Simulation summary

[HSE06] ZnAuNi2 (I4/mmm, tetragonal): computed E_gap = 0.00 eV
[r2SCAN] Fe7InN2 (Fm-3m), +1.5% biaxial strain in the (001) plane: electronic density of states near the Fermi level (within about 0.2 eV) = 0.661 states/eV per atom, DOS spin polarization near EF = -77.60 %, largest on-site spin moment = 3.136 μB
[MS0] AlMnNb (P63/mmc, hexagonal), spin-restricted: electronic density of states near the Fermi level (within about 0.4 eV) = 1.221 states/eV per atom
[r2SCAN] Pb7Sc3 (Cmmm, orthorhombic): electronic density of states near the Fermi level (within about 0.2 eV) = 0.513 states/eV per atom, Hill-averaged shear modulus GH = 18.90 GPa, modulus of elasticity (Hill average) = 51.08 GPa, VRH Poisson's ratio = 0.351, longitudinal wave velocity of the polycrystalline aggregate = 2.883 km s⁻¹, polycrystalline transverse sound velocity = 1.380 km s⁻¹
[PET-OMat-S (machine-learned potential)] Sn3CoSc3Ge2 (P-62m, hexagonal): volume per atom = 20.1 Å3/atom
[PET-MAD-S 1.6+D3(BJ) (machine-learned potential)] C18H14O2S2 (P-1, triclinic): volume per atom = 10.3 Å3/atom [expt.: volume 10.94 Å³/atom (293 K, diffraction)]
[r²SCAN+D3(BJ)] RuN3O3I (P63mc, hexagonal): volume per atom = 20.6 Å3/atom
[PBEsol] Zn3MgO4 (Pm, monoclinic), -0.75% strain applied along the [001] axis (remark: doubtful): static relative permittivity = 8.7
[PBE0+SOC] Zr3Ba4Se10 (I4/mmm, tetragonal): computed smallest direct gap = 1.556 eV
[DD-r²SCANH] AgCaTeF (P4/nmm, tetragonal), -0.5% strain applied along the [001] axis: computed smallest direct gap = 2.576 eV
[TM] AlIr2Ti (Fm-3m, cubic): electronic density of states near the Fermi level (within about 0.2 eV) = 1.208 states/eV per atom, average vF = 2.066 10⁵ m/s
[r2SCAN] Rh5Co3 (P4/mmm, tetragonal): electronic density of states near the Fermi level (within about 0.2 eV) = 1.057 states/eV per atom, DOS spin polarization near EF = -28.79 %, largest on-site spin moment = 2.233 μB
[BEEF-vdW] Cu8W (I4/mmm, tetragonal): electronic density of states near the Fermi level (within about 0.2 eV) = 0.486 states/eV per atom
[PET-OMAD-S (machine-learned potential)] Pd2MgCaSi2 (P-3m1, trigonal), +1% strain applied along the [11-20] axis: volume per atom = 17.9 Å3/atom
[SG4] SrCaIr3Rh (R-3m): heat of formation = -0.25 eV/atom
[r2SCAN] Ti3TaTl2C2 (P3m1), at 6 GPa: volume per atom = 14.8 Å3/atom